DFT results

Within LDA, PbSnSeTe (space group No. 160) is found to have an average volume per atom of 28.7 Å^3/atom.
Within MACE-MPA-0 (machine-learned potential), InSc₃YN₅ (space group No. 44) is found to have an average volume per atom of 12.5 Å^3/atom.
CdBeSi₂P₄ (space group No. 82) was studied in PET-OMat-S (machine-learned potential), where its average volume per atom equals 19.2 Å^3/atom.
CoVSi (space group No. 216) (uniaxially strained by +2% along [001]) was studied in AM05, where its average volume per atom equals 13.0 Å^3/atom. In experiments on unstrained CoVSi (Pnma), the volume is 12.23 Å³/atom (293 K, diffraction).
NbMoN₂ (space group No. 150) was studied in GGA-PBEsol, where its average volume per atom equals 10.9 Å^3/atom.
Within PBE+U, Rb₂Sb₂Ni₂O₇ (space group No. 164) is found to have an average volume per atom of 19.7 Å^3/atom.
Within MACE-MPA-0 (machine-learned potential), AlNa₂BC₂ (space group No. 187) is found to have an average volume per atom of 12.4 Å^3/atom.
1T-SnSe₂ (space group No. 164) (-2% equibiaxial strain in (0001)) was studied in MACE-MPA-0+D3(BJ) (machine-learned potential), where its average volume per atom equals 25.0 Å^3/atom. Experiment gives unstrained SnSe2 (P-3m1) a volume of 25.64 Å³/atom (diffraction).
Within GGA-PBEsol, MgZn4O5 (space group R3m) (-2% biaxial strain in the (10-10) plane) is found to have an average volume per atom of 11.6 Å^3/atom.
Within PET-MAD-S 1.6+D3(BJ) (machine-learned potential), AlGa₂Sb₃ (space group No. 44) is found to have an average volume per atom of 28.6 Å^3/atom.
Within r²SCAN, WGeO₄ (space group No. 166) is found to have an average volume per atom of 27.7 Å^3/atom.
Within PET-OMat-S (machine-learned potential), MoFeB8 (space group C2/m) is found to have an average volume per atom of 7.9 Å^3/atom.